First-principles data

* K3MgCuBiO6 in C2: PET-OMat-S (machine-learned potential) (remark: without LO-TO splitting) highest zone-center phonon frequency 519 cm⁻¹
* LaAu2ZnAl in I-4m2, #119: PBEsol+D3 formation energy -0.65 eV per atom
* HgTe in F-43m, -1% uniaxial strain along [110]: PBEsol+D3(BJ) volume 33.2 Å³ per atom [observed: unstrained HgTe (F-43m): volume 34.01 Å³/atom (diffraction)]
* Hf4SSe7 in P3m1: r²SCAN+D3(BJ) calculated band gap 0.78 eV
* Nb6AlBi in Pm-3, #200: DFT-HSE06 volume 18.1 Å³ per atom
* LaZn2HgSi in Fmm2, #42: AM05 (remark: doubtful: it includes the strain energy of another functional's geometry) energy of mixing from LaZn3Si and LaHg3Si in the I4mm structure -16.48 meV/atom
* ZnSiO3 in P-1, #2: DFT-PBEsol mean electron effective mass 0.42 electron masses
* TiPtSi in P6_3mc, #186: DFT (LDA) calculated band gap 0.00 eV
* PbSnS2 in R-3m, #166: TM formation energy -0.54 eV per atom
* CaF2-type NiSi2, +1% biaxial strain parallel to (001): DFT (LDA) resistivity times mean free path, ρλ (in the basal plane) 12.02 10⁻¹⁶ Ω m², resistivity times mean free path, ρλ (along c) 13.27 10⁻¹⁶ Ω m², energy relative to the unstrained cell 1.236 meV/atom, mean in-plane stress, positive in tension 1.619 GPa
* Mn4Fe2GeSi in P-4m2, at 4 GPa: AM05 (remark: doubtful) net magnetic moment 0.51 μB per atom
* Zr2ZnSi in P4/mmm: DFT-r2SCAN density of states within about 0.2 eV of the Fermi level 0.745 states/eV per atom, mean Fermi velocity 4.194 10⁵ m/s, Drude plasma energy (mean over directions) 5.118 eV, Drude plasma energy (in the basal plane) 5.734 eV, Drude plasma energy (along c) 3.579 eV, resistivity times mean free path, ρλ (mean over directions) 9.646 10⁻¹⁶ Ω m²
* Sr4GeTeI2 in P2/m, #10, uniaxially strained by +3% along [100]: PBEsol+D3(BJ) volume 35.3 Å³ per atom
* ordered Zn0.25Cd0.75O in Pm-3m, #221: DFT-PBEsol formation energy -1.07 eV per atom
* MgBeGe2P4 in I-4: PET-OMAD-S (machine-learned potential) shear modulus (Hill average) 39.11 GPa, Young's modulus (Hill average) 100.3 GPa, elastic constant C11 111.0 GPa, elastic constant C12 58.50 GPa, elastic constant C13 59.08 GPa, elastic constant C33 116.0 GPa
* Zr2CuAs4 in P-4m2, #115, +1.5% biaxial strain parallel to (001): DFT-HSE06 volume 18.7 Å³ per atom
* YAlO3 in P3m1, #156: GAM elastic Debye temperature 425.2 K
* Sb2S2Se in R-3m: HSE06+D3 lowest optical phonon at the zone centre (negative if imaginary) 54.01 cm⁻¹
* Hg7S2Se2Te3 in C2/m, #12: DFT-r2SCAN mean distance from the Hg site to its 6 nearest neighbours 2.930 Å
* K3Lu3Se2S4 in C2/m, #12: DFT-HSE06 volume 26.4 Å³ per atom
* BaPdCdGa in R3m, #160: DFT-HSE06 (remark: without LO-TO splitting) highest zone-center phonon frequency 160 cm⁻¹
* MgInAlTe4 in I-4, #82, uniaxially strained by +2% along [100]: DFT-r2SCAN calculated band gap 1.84 eV
* AcAg2BS4 in I222, #23: DFT-PBEsol (remark: without LO-TO splitting) highest zone-center phonon frequency 638 cm⁻¹
* Hf2VS2Se4 in P3m1, #156, with the lattice vectors of Hf2ZrS2Se4: PBEsol+SOC density of states within about 0.2 eV of the Fermi level 0.446 states/eV per atom, largest spin moment on one atom 1.360 μB, largest orbital moment on one atom, in size 0.031 μB
* NbAgCo4 in F-43m, #216: PET-OMat-S (machine-learned potential) shear modulus (Hill average) 70.94 GPa, Young's modulus (Hill average) 186.8 GPa, elastic constant C11 249.1 GPa, elastic constant C12 129.8 GPa, elastic constant C44 79.63 GPa, Poisson's ratio (Hill average) 0.316
* BaMgO2 in Pnma, #62: DFT (LDA) (remark: doubtful: it includes the strain energy of another functional's geometry) energy relative to the P4/nmm structure 54.89 meV/atom
* Nb3SeS8 in C2/m, #12: HSE06+D3(BJ) formation energy -0.80 eV per atom
* PdAuNiSn2 in P3m1, +0.5% biaxial strain in the (10-10) plane: LDA (VWN) density of states within about 0.2 eV of the Fermi level 0.413 states/eV per atom
* HfVTi2S8 in P3m1, #156, with the lattice vectors of HfZrTi2S8: r²SCAN+rVV10 lowest optical phonon at the zone centre (negative if imaginary) -293.9 cm⁻¹
* CaSc3 in P-6m2, #187: DFT-r2SCAN volume 28.2 Å³ per atom
* YVO4 in P4/nbm: DFT (LDA) volume 11.2 Å³ per atom [observed: YVO4 (I41/amd): volume 13.28 Å³/atom (diffraction)]
* ZnCdInPN4 in Pc: AM05 (remark: doubtful: it includes the strain energy of another functional's geometry) formation energy -0.19 eV per atom